First-principles data

Formula & Space group & Case & Method & Remark & Result & experimental value \\
\hline
alpha-gallium nitride & - & - & hybrid DFT (HSE06) & - & computed direct gap E_g^dir 3.17 eV & band gap = 3.4 eV (wurtzite, optical) \\
3C-silicon carbide & F-43m, cubic & - & OFR2 & - & lattice parameter a 4.370 Å & a = 4.36 Å (3C, 298 K) \\
rocksalt lanthanum monosulfide & Fm-3m, cubic & - & PBE+D3 & - & c33 217 GPa; c44 21.6 GPa; c66 21.6 GPa & - \\
ScOs2 & P63/mmc & - & DFT (PBEsol) & - & mean atomic volume 16.3 Å³/atom & - \\
orthorhombic GaGd4SbS9 & Aea2, orthorhombic & - & optB88-vdW & - & heat of formation -1.70 eV atom⁻¹ & - \\
spinel cadmium chromium selenide & - & - & DFT (r2SCAN) & - & lattice parameter a 10.806 Å & a = 10.721 Å (spinel) \\
hexagonal InSc3 & - & - & rVV10 & - & heat of formation -0.27 eV atom⁻¹ & - \\
hexagonal Cs2W3O12Te & P6_3, hexagonal & - & HSE06+D3 & - & K_0 61 GPa & - \\
orthorhombic tetraindium triselenide & Pnnm, orthorhombic & - & vdW-DF3-opt2 & - & computed electronic band gap 0.06 eV & band gap = 0.65 eV (approximate) \\
orthorhombic Sn3CdCs2Se8 & P2_12_12_1, orthorhombic & - & DFT (r2SCAN) & - & heat of formation -0.80 eV atom⁻¹ & - \\
monoclinic gallium(III) sulfide & Cc, monoclinic & - & optB88-vdW & - & lattice parameter a 11.221 Å; b 6.459 Å; length of lattice vector c 7.106 Å; crystallographic angle β 121.06 ° & a = 11.117, b = 6.404, c = 7.03 Å (powder, X-ray diffraction, on the paper's own axes) \\
Rh2VSn & I4/mmm & - & r2SCAN+D4 & - & spin moment of vanadium 1.77 Bohr magnetons & - \\
scheelite-type lithium gadolinium fluoride & - & - & PBE0 & - & static dielectric constant κ 8.0 & - \\
orthorhombic PbVO5SeF & Pbca, orthorhombic & - & r2SCAN0 & - & computed direct gap E_g^dir 5.16 eV & - \\
cubic lead(II) fluoride & - & - & vdW-DF-cx & - & mean atomic volume 17.3 Å³/atom & volume = 17.38 Å³/atom (diffraction) \\
calcite calcium carbonate & R-3c, rhombohedral & - & DFT (r2SCAN) & - & lattice parameter a 5.003 Å; length of lattice vector c 16.970 Å & a = 5.019 Å (calcite, natural grey vein calcite, minor impurities) \\
tetragonal uranium diarsenide & P4/nmm, tetragonal & - & r2SCAN0 & - & heat of formation -1.34 eV atom⁻¹ & formation enthalpy = -251 kJ/mol (298 K) \\
hexagonal yttrium indium oxide & P6_3cm, hexagonal & - & HSE06+D3 & - & computed electronic band gap 3.69 eV & band gap = 3.8 eV (powder, diffuse reflectance edge) \\
orthorhombic zinc monoarsenide & - & - & OFR2 & - & heat of formation -0.17 eV atom⁻¹ & - \\
matlockite-type strontium chlorofluoride & - & - & DFT (LDA) & - & mean atomic volume 18.3 Å³/atom & volume = 19.74 Å³/atom (diffraction) \\
zircon-type lutetium phosphate & I4_1/amd, tetragonal & - & DFT (r2SCAN) & - & energy required to separate the solid into free neutral atoms 6.41 eV atom⁻¹ & - \\
K2O2 & Cmce & - & hybrid DFT (HSE06) & - & mean atomic volume 18.9 Å³/atom & volume = 19.10 Å³/atom (diffraction) \\
pyrochlore lanthanum hafnate & Fd-3m, cubic & - & B3LYP & - & mean atomic volume 14.6 Å³/atom & - \\
KYbSiS4 & P21 & - & AM05 & - & net magnetization 0.14 μB per atom & - \\
orthorhombic copper(I) thiocyanate & Pbca, orthorhombic & using the r²SCAN-relaxed structure & hybrid DFT (HSE06) & - & computed direct gap E_g^dir 3.75 eV & CuSCN (rhombohedral beta-CuSCN, R3m): smallest direct gap = 3.84 eV (film, UV-vis absorption) \\
NZP-type RbTi2P3O12 & - & - & HSE06+D3 & - & c33 253 GPa; c44 91.2 GPa; c66 54.1 GPa & - \\
cubic zirconium dioxide & - & - & revPBE & without LO-TO splitting & highest-frequency Γ mode without LO–TO splitting 540 cm^-1 & ZrO2 (monoclinic, P21/c): highest zone-centre phonon = 753 cm⁻¹ (powder, Raman spectroscopy) \\
rocksalt yttrium nitride & - & - & hybrid DFT (HSE06) & - & computed electronic band gap 1.08 eV & band gap = 1.5 eV \\
cubic potassium iodide & Fm-3m, cubic & - & vdW-DF-cx & - & mean atomic volume 43.9 Å³/atom & volume = 43.78 Å³/atom (diffraction) \\
defect chalcopyrite zinc gallium selenide & - & using the r²SCAN-relaxed structure & LC-ωPBE & - & computed direct gap E_g^dir 7.05 eV & band gap = 2.2 eV (defect chalcopyrite, 298 K, approximate) \\
monoclinic Pt3Nb & P2_1/m, monoclinic & - & RPBE & - & lattice parameter a 4.954 Å; b 5.633 Å; length of lattice vector c 9.444 Å; crystallographic angle β 100.67 ° & b = 5.537 Å (on the paper's own axes) \\
claudetite (As2O3) & P21/c & - & HSEsol & - & computed direct gap E_g^dir 5.33 eV & band gap = 4.0 eV (monoclinic) \\